Simulation summary

| compound | space group | theory | result | lab value |
|---|---|---|---|---|
| CsRbGeS3 | C2/m | HSE06 hybrid DFT | calculated minimum direct band gap 3.54 eV; bandgap calculated with spin–orbit coupling (SOC) 3.44 eV | - |
| Sr2CuGaO3S | P4/nmm | HSE06 hybrid DFT | calculated minimum direct band gap 2.06 eV; bandgap calculated with spin–orbit coupling (SOC) 2.05 eV | band gap 2.43 eV (powder, diffuse reflectance) |
| silver osmium fluoride Ag3OsF8 | P2 | r2SCAN+rVV10 | calculated minimum direct band gap 0.48 eV; bandgap calculated with spin–orbit coupling (SOC) 0.25 eV | - |
| cesium rubidium strontium bromide CsRb2SrBr5 | Immm | r2SCAN+rVV10 | calculated minimum direct band gap 4.36 eV | - |
| Ba4In2Se2S5 | P4/mbm | HSE06 hybrid DFT | calculated minimum direct band gap 3.13 eV; bandgap calculated with spin–orbit coupling (SOC) 3.10 eV | - |
| MnSn2F6 | C2/c | r2SCAN+U+rVV10 | calculated minimum direct band gap 3.76 eV; bandgap calculated with spin–orbit coupling (SOC) 3.58 eV | - |
| chromium iodide CrI3 | R-3 | HSE06 hybrid DFT | calculated minimum direct band gap 1.95 eV; bandgap calculated with spin–orbit coupling (SOC) 1.44 eV | CrI3 (R-3): optical gap 1.5 eV (film, 1 layer, differential reflectance) |
| Cs2Pd(SeO3)2 | C2/m | HSE06 hybrid DFT | calculated minimum direct band gap 3.39 eV; bandgap calculated with spin–orbit coupling (SOC) 3.38 eV | - |
| BaCo(AsO4)2 | R-3 | HSE06 hybrid DFT | calculated minimum direct band gap 2.79 eV | - |
| C15H13N5O2 | Pc | HSE06 hybrid DFT | calculated minimum direct band gap 3.79 eV; bandgap calculated with spin–orbit coupling (SOC) 3.51 eV | - |
| C11H16BrClNOPt | P-1 | HSE06 hybrid DFT | calculated minimum direct band gap 3.54 eV; bandgap calculated with spin–orbit coupling (SOC) 3.40 eV; calculated direct gap E_g,dir with spin-orbit coupling included 3.40 eV | - |
| Prussian blue analogue CsMnCr(CN)6 | - | HSE06 hybrid DFT | calculated minimum direct band gap 3.16 eV | - |